{"formula": "Y4NiS3", "sg": "No. 13", "xc": "HSE06", "calculated energy band gap [eV]": 0.00}
{"formula": "C12H12ClNO5", "sg": "No. 4", "xc": "HSE06", "calculated energy band gap [eV]": 4.77}
{"formula": "Ho2SiO4Se", "sg": "Pbcm", "xc": "r2SCAN", "remark": "4f levels left out", "calculated energy band gap [eV]": 3.20}
{"formula": "TlLaSiS4", "sg": "P21", "xc": "HSE06", "calculated energy band gap [eV]": 3.43}
{"formula": "LaFe2GeP", "sg": "No. 107", "xc": "HSE06", "calculated energy band gap [eV]": 0.00}
{"formula": "K2CaCoF6", "sg": "P2/m", "xc": "HSE06", "calculated energy band gap [eV]": 5.16}
{"formula": "KSrMoF6", "sg": "P-31c", "xc": "HSE06", "calculated energy band gap [eV]": 4.33}
{"formula": "Ag2NiTi2S6", "sg": "P-31m", "xc": "HSE06", "calculated energy band gap [eV]": 1.17}
{"formula": "La5B4N9", "sg": "No. 57", "xc": "r2SCAN", "calculated energy band gap [eV]": 1.56}
{"formula": "Rb2Hg2SnI4", "sg": "I4/mmm", "xc": "HSE06", "calculated energy band gap [eV]": 0.00}
{"formula": "Be2Am2GeO7", "sg": "P-421m", "xc": "HSE06", "calculated energy band gap [eV]": 3.15}
{"formula": "KSmGeSe4", "sg": "No. 4", "xc": "HSE06", "remark": "4f levels left out", "calculated energy band gap [eV]": 2.54, "measured": "band gap = 2.2 eV"}
{"formula": "Mg30MnAlO32", "sg": "No. 123", "xc": "HSE06", "calculated energy band gap [eV]": 0.38}
{"formula": "NbCoB2", "sg": "No. 62", "xc": "r2SCAN", "calculated energy band gap [eV]": 0.00}
{"formula": "Rb2CaCu3F12", "sg": "No. 12", "xc": "r2SCAN", "calculated energy band gap [eV]": 0.00}
{"formula": "Ag5MnCl8", "sg": "No. 82", "xc": "HSE06", "calculated energy band gap [eV]": 0.00}
{"formula": "CuCrSbO6", "sg": "No. 102", "xc": "HSE06", "calculated energy band gap [eV]": 1.55}
{"formula": "HAsTeO5", "sg": "P21/c", "xc": "HSE06", "calculated energy band gap [eV]": 4.63}
{"formula": "MgIn2(BO3)2", "sg": "P-1", "xc": "HSE06", "calculated energy band gap [eV]": 3.46}
{"formula": "BaCdAsI", "sg": "No. 166", "xc": "HSE06", "calculated energy band gap [eV]": 1.20}
{"formula": "MgAg3ZnGa", "sg": "No. 11", "xc": "r2SCAN", "calculated energy band gap [eV]": 0.00}
{"formula": "Cs5SiAs3", "sg": "No. 62", "xc": "r2SCAN+rVV10", "calculated energy band gap [eV]": 0.96}
{"formula": "SrPdO(PO4)", "sg": "No. 15", "xc": "HSE06", "calculated energy band gap [eV]": 0.00}
{"formula": "Cs2PrSmSe4", "sg": "No. 10", "xc": "r2SCAN+rVV10", "remark": "4f levels left out", "calculated energy band gap [eV]": 2.07}
{"formula": "La6YGa2", "sg": "C2/m", "xc": "r2SCAN", "calculated energy band gap [eV]": 0.00}
{"formula": "CeScBr6", "sg": "No. 162", "xc": "HSE06", "calculated energy band gap [eV]": 3.48}
{"formula": "InAlTeO6", "sg": "No. 163", "xc": "HSE06", "calculated energy band gap [eV]": 3.94}
{"formula": "Co2N (dicobalt nitride)", "sg": "No. 58", "xc": "HSE06", "calculated energy band gap [eV]": 0.51}
{"formula": "CmPN3", "sg": "No. 4", "xc": "HSE06", "calculated energy band gap [eV]": 0.31}
{"formula": "Hf2ZrTi3N6", "sg": "C2/m", "xc": "HSE06", "calculated energy band gap [eV]": 0.00}
{"formula": "Sc3Zr3TaN8", "sg": "R-3m", "xc": "HSE06", "calculated energy band gap [eV]": 0.00}
{"formula": "C20H32O2Si4", "sg": "No. 2", "xc": "HSE06", "calculated energy band gap [eV]": 4.89}